Calculated properties

Formula & Symmetry & System & Method & Volume [Å³ per atom] & experiment \\
\hline
BiCl₃ & No. 148 & - & HSE06+D3 & 30 & BiCl3 (Pna21): volume 27.58 Å³/atom (diffraction) \\
AcRa₂SbO₆ & No. 148 & - & r²SCAN & 17 & - \\
WHfN₂ & No. 194 & - & r²SCAN & 11 & - \\
Be₂FeH₆ & No. 225 & - & GGA-PBE & 5 & - \\
Sc₉Y₃Ge₄ & No. 99 & - & r²SCAN & 23 & - \\
Au7B & R-3 & no spin & r²SCAN & 17 & - \\
ThTe₂I₂ & No. 12 & - & r2SCAN+rVV10 & 40 & volume 39.44 Å³/atom (diffraction) \\
Al₆FeCe₂ & No. 225 & - & r²SCAN & 19 & - \\
FeLiO₂ & No. 166 & - & r2SCAN+U & 8 & - \\
VMo2Si6 & Fmmm & no spin & r²SCAN & 13 & - \\
ErAgSn & P63mc & - & GGA-PBE & 24 & - \\
Pd₂Mn & No. 62 & - & r²SCAN & 15 & - \\
Ra₄S₃ & No. 221 & - & r2SCAN+rVV10 & 40 & - \\
CuBiSrS₃ & No. 129 & - & r²SCAN & 23 & - \\
Ni₄MoV & No. 47 & - & r²SCAN & 12 & - \\
VLi₂Cl₄ & No. 74 & - & GGA-PBE & 20 & - \\